Compound & Space group & System & Functional & Remark & Result & experiment \\
\hline
AlCsO$_8$Se$_2$ & P$\bar{3}$m1, No. 164 & at 8 gigapascals & DFT (r2SCAN) & - & lattice constant a 5.188 Å; lattice constant c 7.458 Å; density 4.258 g/cm³; mean distance to the nearest neighbour 1.754 Å; mean distance from the Cs site to its 12 nearest neighbours 3.010 Å & - \\
Hf$_3$PtSe$_8$ & P$\bar{1}$, No. 2 & chemically ordered, C2/m & rev-vdW-DF2 & - & lattice constant a 3.745 Å; lattice constant b 7.218 Å; lattice constant c 11.36 Å; density 7.784 g/cm³; mean distance to the nearest neighbour 2.623 Å & - \\
B8 BaO & - & biaxially strained by -2.4% in the (11$\bar{2}$0) plane & hybrid DFT (HSE06) & - & lattice constant a 3.735 Å; lattice constant c 6.435 Å; density 6.404 g/cm³; mean distance to the nearest neighbour 2.669 Å; shortest distance from Ba to its first shell of neighbours 2.669 Å; longest distance from Ba to its first shell of neighbours 2.732 Å & unstrained BaO (cubic, Fm-3m): density 5.992 g/cm³ (single crystal, 298 K) \\
YSc2AlN4 & C2/m & -1% biaxial strain in the (010) plane & DFT (r2SCAN) & - & lattice constant a 10.47 Å; lattice constant b 3.204 Å; lattice constant c 5.520 Å; density 4.760 g/cm³; mean distance to the nearest neighbour 2.189 Å; shortest distance from Sc to its first shell of neighbours 2.160 Å & - \\
Pb4Zn2Se3Te3 & C2/m & at 3 GPa & DFT (r2SCAN) & - & lattice constant a 18.41 Å; lattice constant b 4.195 Å; lattice constant c 8.638 Å; density 8.043 g/cm³; mean distance to the nearest neighbour 2.875 Å; shortest distance from Pb to its first shell of neighbours 2.967 Å & - \\
CdNa$_2$O$_4$Pb & P2/m, No. 10 & - & DFT (r2SCAN) & - & lattice constant a 5.772 Å; lattice constant b 3.339 Å; lattice constant c 5.788 Å; density 6.773 g/cm³; mean distance to the nearest neighbour 2.269 Å; β of the conventional cell 109.2 ° & - \\
Ba2RuPbS6 & P4/mmm & at 1 GPa & DFT (r2SCAN) & - & lattice constant a 4.986 Å; lattice constant c 9.997 Å; density 5.181 g/cm³; mean distance to the nearest neighbour 2.621 Å; shortest distance from Ru to its first shell of neighbours 2.293 Å; longest distance from Ru to its first shell of neighbours 2.493 Å & - \\
Cu2ZnCdGa2S6 & P1 & +2.4% biaxial strain in the (001) plane & hybrid DFT (HSE06) & - & lattice constant a 6.824 Å; lattice constant b 6.824 Å; lattice constant c 6.618 Å; density 4.234 g/cm³; mean distance to the nearest neighbour 2.326 Å; shortest distance from Cd to its first shell of neighbours 2.489 Å & - \\
Ca$_4$SeSr$_2$Te$_5$ & C2/m, No. 12 & under uniaxial strain of -1% in the [010] direction & hybrid DFT (HSE06) & - & lattice constant a 7.876 Å; lattice constant b 13.48 Å; lattice constant c 7.871 Å; density 4.429 g/cm³; mean distance to the nearest neighbour 3.136 Å; shortest distance from Te to its first shell of neighbours 3.154 Å & - \\
F$_6$InIr & R$\bar{3}$m, No. 166 & - & DFT-PBEsol & doubtful & lattice constant a 9.576 Å; lattice constant c 5.932 Å & - \\
CaGa$_6$Pt & P4/mmm, No. 123 & - & DFT (r2SCAN) & - & lattice constant a 4.295 Å; lattice constant c 8.162 Å; density 7.207 g/cm³; mean distance to the nearest neighbour 2.620 Å; shortest distance from Ca to its first shell of neighbours 3.270 Å; longest distance from Ca to its first shell of neighbours 3.428 Å & - \\
Sc8Ru6CoRh & Cmmm & +1.5% uniaxial strain along [010] & DFT (r2SCAN) & - & lattice constant a 6.348 Å; lattice constant b 12.95 Å; lattice constant c 6.364 Å; density 7.163 g/cm³; mean distance to the nearest neighbour 2.759 Å; shortest distance from Ru to its first shell of neighbours 2.751 Å & - \\
HfZr2N & Cmc21 & -3% biaxial strain in the (010) plane & DFT (r2SCAN) & - & lattice constant a 3.135 Å; lattice constant b 17.40 Å; lattice constant c 5.043 Å; density 9.054 g/cm³; mean distance to the nearest neighbour 2.218 Å; shortest distance from N to its first shell of neighbours 2.160 Å & - \\
AuBaSn$_3$ & I4mm, No. 107 & biaxially strained by -1% in the (001) plane & DFT (r2SCAN) & - & lattice constant a 5.009 Å; lattice constant c 11.29 Å; density 8.096 g/cm³; mean distance to the nearest neighbour 2.952 Å; shortest distance from Ba to its first shell of neighbours 3.717 Å; longest distance from Ba to its first shell of neighbours 4.516 Å & unstrained AuBaSn3 (I4mm): a = 4.997, c = 11.111 Å (293 K, diffraction) \\
MoPt$_2$Se$_3$Te$_3$ & P3m1, No. 156 & - & r2SCAN+rVV10 & - & lattice constant a 3.746 Å; lattice constant c 17.55 Å; density 8.608 g/cm³; mean distance to the nearest neighbour 2.618 Å & - \\
Au$_4$Pd & Immm, No. 71 & - & DFT (r2SCAN) & - & lattice constant a 2.944 Å; lattice constant b 4.000 Å; lattice constant c 14.41 Å; density 17.50 g/cm³; mean distance to the nearest neighbour 2.839 Å & - \\
CdMg$_4$O$_6$Zn & C2, No. 5 & - & hybrid DFT (HSE06) & - & lattice constant a 5.312 Å; lattice constant b 9.151 Å; lattice constant c 5.292 Å; density 5.093 g/cm³; mean distance to the nearest neighbour 2.079 Å; β of the conventional cell 109.9 ° & - \\
Nb3B4 & Immm & +1.2% uniaxial strain along [100] & DFT (r2SCAN) & - & lattice constant a 3.182 Å; lattice constant b 3.290 Å; lattice constant c 14.07 Å; density 7.259 g/cm³; mean distance to the nearest neighbour 2.074 Å; shortest distance from B to its first shell of neighbours 1.804 Å & Nb3B4 (Immm): a = 3.137, b = 3.305, c = 14.82 Å (diffraction, on the paper's own axes); unstrained Nb3B4 (Immm): density 7.32 g/cm³ (X-ray) \\
MgTiCdGa & Pmmm & -1% biaxial strain in the (010) plane & DFT (r2SCAN) & - & lattice constant a 3.940 Å; lattice constant b 4.122 Å; lattice constant c 4.309 Å; density 6.034 g/cm³; mean distance to the nearest neighbour 2.851 Å; shortest distance from Ti to its first shell of neighbours 2.851 Å & - \\
C$_6$Si$_5$Sn & R3, No. 146 & under uniaxial strain of -1% in the [0001] direction & DFT (r2SCAN) & - & lattice constant a 5.472 Å; lattice constant c 15.38 Å; density 4.138 g/cm³; mean distance to the nearest neighbour 1.900 Å; shortest distance from Si to its first shell of neighbours 1.857 Å; longest distance from Si to its first shell of neighbours 1.956 Å & - \\
NbNi$_4$ & R$\bar{3}$m, No. 166 & - & DFT (r2SCAN) & - & lattice constant a 2.602 Å; lattice constant c 31.19 Å; density 8.928 g/cm³; mean distance to the nearest neighbour 2.485 Å & - \\
V2Nb2S5Se3 & Pm & spins alternating (001) planes & rev-vdW-DF2 & - & lattice constant a 5.767 Å; lattice constant b 3.320 Å; lattice constant c 11.95 Å; density 4.974 g/cm³; mean distance to the nearest neighbour 2.424 Å & - \\
CrMn$_6$Mo$_3$V$_2$ & I4mm, No. 107 & at 4.5 gigapascals & DFT (r2SCAN) & - & lattice constant a 4.039 Å; lattice constant c 17.79 Å; density 8.827 g/cm³; mean distance to the nearest neighbour 2.458 Å; shortest distance from Mn to its first shell of neighbours 2.418 Å; longest distance from Mn to its first shell of neighbours 2.856 Å & - \\
NpRh2Ge2 & I4/mmm & - & DFT-PBEsol & - & lattice constant a 4.048 Å; lattice constant c 10.43 Å; density 11.43 g/cm³; mean distance to the nearest neighbour 2.573 Å & - \\